compound; symmetry; system; theory; remark; result; observed
orthorhombic germanium(II) selenide; -; two-dimensional crystal, 2 layers thick; LDA; -; calculated band gap 0.98 eV; GeSe (Pnma): band gap 1.26 eV (nanostructure, 4 layers, diffuse reflectance)
Zr4S4TeSe3; -; two-dimensional crystal; PBEsol; doubtful; EA 5.25 eV; -
WMoTeS3; -; two-dimensional crystal; PBE; -; "avg. NN distance rNN 2.462 Å; thickness between the outermost atoms 3.517 Å; a-axis length 3.282 Å; lattice parameter b 5.637 Å; average distance d_avg from Te to the 3 nearest atoms 2.739 Å; average distance d_avg from S to the 3 nearest atoms 2.422 Å"; -
Sc3InAlN5; I4mm; (110) surface, 6.7 Å film; PBE; -; EA 2.89 eV; -
HfNi; -; (001) film, about 8 Å thick, with Ti for the outermost Hf; optB88-vdW; -; density of electronic states g(E) within roughly 0.2 eV on either side of the Fermi level 1.072 states/eV per atom; -
WMoSe4; Pmma; two-dimensional crystal, 4 layers thick; LDA; -; EA 4.30 eV; -
Al6As5Sb; P3m1; -; MACE-MPA-0 (machine-learned potential); -; ΔEf -0.42 eV per atom; -
Cd3SSeTe; Cm; (010)-oriented surface, 8.8 Å thick film; HSE06; -; calculated direct band gap 2.305 eV; -
PbSnSeTe; R3m; point defect In_Sn, site fraction 1/7; PBE; doubtful: the cells may differ in a second way, such as a distortion that only some of them made, so their differences needn't come from the stated change; volumetric strain based on volume per atom -2.200 %; -
indium monobismuthide (InBi); P4/nmm; -; PBE; -; "a-axis length 4.961 Å; unit-cell parameter c 5.086 Å; crystallographic density Dx 8.590 g/cm3; avg. NN distance rNN 3.158 Å; shortest interatomic distance 3.158 Å"; a = 5.01 Å (tetragonal P4/nmm, powder XRD refinement)
Al4Se3S; P3m1; -; PBE+D3; -; "calculated width of the largest electronic gap close to EF 1.192 eV; calculated electronic gap between occupied and empty levels 1.192 eV"; -
Sn3S2Se4; R3; two-dimensional crystal, 2 layers thick; LDA; -; calculated band gap 0.68 eV; -